Computed values

L10 FePd / SCAN / density of states within about 0.2 eV of the Fermi level: 0.603 states/eV per atom / mean Fermi velocity: 5.401 10⁵ m/s / spin polarisation near the Fermi level: -58.08 % / largest spin moment on one atom: 3.217 μB [experiment: ordered moment 3.01 μB (for Fe, extrapolated from room temperature to 0 K, by neutron diffraction)]